Q: What does MACE-MPA-0+D3(BJ) (machine-learned potential) give for LaAgTi2O6 (lanthanum silver titanium oxide) (P4/mmm, No. 123)?
A: The E_f is -2.9 eV atom⁻¹.

Task: estimate the GGA-PBEsol result for AgAuTe (silver gold telluride) (Cmcm, No. 63) (uniaxial strain ∥ [001]: -4.5%) (remark: without LO-TO splitting).
Answer: highest optical phonon frequency at Γ 189 cm-1

Task: estimate the GGA-PBEsol result for VTaO4 (vanadium tantalum oxide) (I-4m2, No. 119).
Answer: lattice parameter a 3.873 angstrom, unit-cell parameter c 9.656 angstrom, ρ_calc 6.784 g/cm^3, mean distance to the closest neighbouring atom 1.975 angstrom, shortest bond length from V to its first coordination sphere 1.981 angstrom and longest center-to-vertex distance in the V coordination polyhedron 2.057 angstrom

Task: estimate the r2SCAN+rVV10 result for ZnPb3O4 (zinc lead oxide) (I4mm, No. 107).
Answer: min. optical phonon freq. at Γ (imag. as negative) 66.56 cm-1

Q: What does vdW-DF-cx give for GaAlB2N4 (Amm2, No. 38) (uniaxial strain ∥ [100]: +2%)?
A: The theoretical band gap Eg is 3.1 eV.

Task: estimate the rev-vdW-DF2 result for W3O5Se4 (Amm2, No. 38) (at p = 1.5 GPa).
Answer: volume 21 Å^3/atom

Q: What does GGA-PBE give for intermetallic W15Co (Pm-3m, No. 221)?
A: The density of states within about 0.4 eV of the Fermi energy is 0.621 states/eV per atom, the degree of spin polarisation around EF is -6.52 % and the largest atomic spin magnetic moment is 1.328 Bohr magnetons.

Q: What does MACE-MPA-0 (machine-learned potential) give for CuWO4 (P-1) (-0.5% uniaxial strain along [010])?
A: The E_strain is 0.124 meV atom⁻¹ and the uniaxial stress σ (positive in tension) is -0.671 GPa.

Q: What does GGA-PBEsol give for Nb3S4 (niobium sulfide) (P63/m, No. 176)?
A: The volume is 19 Å^3/atom.

Task: estimate the RPBE result for HfNbO4 (hafnium niobium oxide) (I41/amd, No. 141) (remark: doubtful).
Answer: density of states within about 0.4 eV of the Fermi energy 0.622 states/eV per atom

Task: estimate the GGA-PBE result for silicon dioxide (P212121, No. 19).
Answer: lattice parameter a 7.098 angstrom, lattice parameter b 7.188 angstrom, unit-cell parameter c 7.189 angstrom, ρ_calc 2.176 g/cm^3, mean distance to the closest neighbouring atom 1.626 angstrom and shortest bond length from O to its first coordination sphere 1.625 angstrom
Measurements on it find a = 7.09, b = 7.22, c = 7.3 Å (diffraction, on the paper's own axes) and a density of 2.239 g/cm³ (β-tridymite, 428 K).

Task: estimate the MS2 result for intermetallic KPdIn (F-43m, No. 216) (at p = 1.5 GPa).
Answer: density of states within about 0.2 eV of the Fermi energy 0.523 states/eV per atom

Task: estimate the DFT-LDA result for TaSiC2 (R3m, No. 160).
Answer: Debye temperature from elastic wave velocities 500.9 K

Task: estimate the DFT-LDA result for alpha-cesium chloride (Pm-3m, No. 221) (remark: without LO-TO splitting).
Answer: highest optical phonon frequency at Γ 112 cm-1
As measured, CsCl (Pm-3m) has a highest zone-centre phonon of 101 cm⁻¹ (film, far-infrared transmission).

Task: estimate the GGA-PBEsol result for Al2PSb (P3m1, No. 156) (uniaxial strain ∥ [11-20]: -1%).
Answer: lattice parameter a 4.095 angstrom, unit-cell parameter c 6.783 angstrom, ρ_calc 3.508 g/cm^3, mean distance to the closest neighbouring atom 2.448 angstrom, shortest bond length from Sb to its first coordination sphere 2.586 angstrom and longest center-to-vertex distance in the Sb coordination polyhedron 2.662 angstrom

Q: What does PET-OMAD-S (machine-learned potential) give for Al2B3N5 (C2, No. 5) ((001) in-plane biaxial strain of +1.5%)?
A: The volume is 8 Å^3/atom.

Task: estimate the GGA-PBE result for SnSSe (R3m, No. 160) (uniaxial strain ∥ [1-100]: +1.6%).
Answer: theoretical band gap Eg 0.5 eV
When SnSSe (alloy, P-3m1) is measured, the band gap is 1.59 eV (nanostructure, diffuse reflectance).

Q: What does GFN1-xTB (tight binding) give for zinc-blende SnGe?
A: The G_Hill is 22.37 GPa, the Hill Young's modulus EH is 60.20 GPa, the energy per atom referenced to the Pmma structure is 35.57 meV atom⁻¹, the Poisson's ratio (Voigt–Reuss–Hill average) is 0.345, the calculated Vickers hardness (empirical relation) is 3.378 GPa and the polycrystalline longitudinal sound velocity is 4.107 km/s.

Task: estimate the r²SCAN result for Si2GeSn (P-4m2, No. 115) (uniaxial strain ∥ [001]: -3%).
Answer: volume 24 Å^3/atom

Task: estimate the DFT-LDA result for magnesium metastannate (R3m, No. 160).
Answer: E_f -2.1 eV atom⁻¹

Q: What does GGA-PBE give for Ba4TeSe3 (Pm-3m)?
A: The εs is 15.

Q: What does PET-MAD-S 1.6+D3(BJ) (machine-learned potential) give for In2SeS (P-6m2, No. 187) (ε_biax = +3% in the (0001) plane, all other strains zero)?
A: The E_strain is 14.30 meV atom⁻¹ and the ⟨σ∥⟩ (tension positive) is 2.554 GPa.

Q: What does GGA-PBEsol give for Ba3Pb2O7 (barium lead oxide) (I4/mmm, No. 139)?
A: The volume is 17 Å^3/atom.

Task: estimate the PET-OMAD-S+D3(BJ) (machine-learned potential) result for Hf3TiS8 (hafnium titanium sulfide) (P2/m, No. 10) ((001) in-plane biaxial strain of +0.75%).
Answer: volume 20 Å^3/atom

Q: What does EAM (force field) give for intermetallic Fe2PtCo (Pmmm, No. 47)?
A: The volume is 12 Å^3/atom.

Q: What does GGA-PBEsol give for MnFeNi2 (Pmmm) (+2.4% shear strain between [010] and [001]) (remark: not the ground state)?
A: The mean distance to the closest neighbouring atom is 2.442 angstrom, the shortest bond length from Fe to its first coordination sphere is 2.442 angstrom and the longest center-to-vertex distance in the Fe coordination polyhedron is 2.500 angstrom.

Q: What does GGA-PBE give for FeB-type TiSi (Pnma) (-2.4% uniaxial strain along [010])?
A: The volume is 15 Å^3/atom.

Q: What does GGA-PBEsol give for Y2InP3 (yttrium indium phosphide) (P-6m2, No. 187)?
A: The lattice parameter a is 3.900 angstrom, the unit-cell parameter c is 10.02 angstrom, the ρ_calc is 4.851 g/cm^3 and the mean distance to the closest neighbouring atom is 2.794 angstrom.

Q: What does DFT-LDA give for intermetallic LaZrAl8 (C2/m, No. 12)?
A: The theoretical band gap Eg is 0.0 eV.

Task: estimate the MACE-MPA-0 (machine-learned potential) result for La2FeAlO6 (lanthanum iron aluminum oxide) (P4/mmm, No. 123) (at p = 1.5 GPa).
Answer: volume 12 Å^3/atom

Q: What does r²SCAN give for intermetallic CdAl3 (P-6m2, No. 187)?
A: The elastic constant C44 is 30.20 GPa, the Poisson's ratio (Voigt–Reuss–Hill average) is 0.342, the polycrystalline longitudinal sound velocity is 5.007 km/s, the aggregate shear-wave velocity VS is 2.455 km/s and the Debye temperature from elastic wave velocities is 315.7 K.

Task: estimate the GW (G0W0 from PBE) result for ZnSnO2 (P4mm).
Answer: theoretical min. direct gap 2.541 eV